PET-OMat-S (machine-learned potential) gives the V_Sb (q = 0) defect in GaSb (32-atom cell, Sb-rich growth conditions) a formation energy E_f of 2.68 eV.

LDA predicts that the Cd_Re defect in Fe3Re (P63/mmc, #194) (Cd doping level: 25%) has a N(E) within ~0.4 eV of EF of 1.249 states/eV per atom, a spin polarization ratio near the Fermi energy of -8.93 %, a net spin magnetisation per cell of 5.451 μ_B and a highest spin magnetic moment among all atomic sites of 1.165 μ_B.

PBEsol gives P substituting for O (site 2 of 2) in Fe2TeO6 (P42/mnm) (4.17% P) a N(E) within ~0.4 eV of EF of 0.520 states/eV per atom, a spin polarization ratio near the Fermi energy of -49.73 %, a net spin magnetisation per cell of 12.18 μ_B and a highest spin magnetic moment among all atomic sites of 1.701 μ_B.

SCAN gives the V_N (q = 0) defect (next to 3 Al and 1 Ga) in ordered Sc0.25Ga0.25Al0.5N (Pm, #6) (vs. pure elements, 32 atoms/cell) (remark: doubtful: it includes the strain energy of another functional's geometry) a formation energy E_f of 5.62 eV.

optB88-vdW gives Pb2SeSO6 (Pm, #6) a longitudinal sound speed in the polycrystalline material of 3.660 km/s, a polycrystalline shear wave velocity of 1.880 km/s and an elastic-constant Debye temperature TD of 249.8 K.

r²SCAN gives GaAl2B3N3P3 (P31m, #157) a calculated Eg of 1.31 eV.

r²SCAN gives a (100)-oriented surface of TlAuSe2 (I-4m2, #119) (d_slab = 9.1 Å) (remark: doubtful: the cells may differ in a second way, such as a distortion that only some of them made, so their differences needn't come from the stated change) a N(E) within ~0.2 eV of EF of 0.363 states/eV per atom.

r2SCAN+D3(BJ) gives a 2D form of BiSbTe3 (R3m, #160) (1 layer thick) a formation energy from the elements of -0.13 eV per atom.

In experiments on ZnTe (P63mc), the band gap is 2.3 eV (nanostructure, micro-photoluminescence of single nanowires at room temperature). HSE06@PBE gives wurtzite ZnTe (P63mc) a calculated Eg^dir of 2.271 eV.

r²SCAN predicts that the V_As (q = 0) defect (next to 4 In) in ordered In0.75Ga0.25P0.5As0.5 (Pmm2, #25) (vs. pure elements, 32 atoms/cell) (remark: doubtful: it includes the strain energy of another functional's geometry) has a formation energy E_f of 2.56 eV.

WC predicts that Ti2GeO6 (C2) (remark: doubtful: it includes the strain energy of another functional's geometry) has a formation energy from the elements of -2.52 eV per atom.

PBEsol predicts that a (110)-oriented surface of half-Heusler NiScSb (d_slab = 10.7 Å) has a work function of 3.93 eV.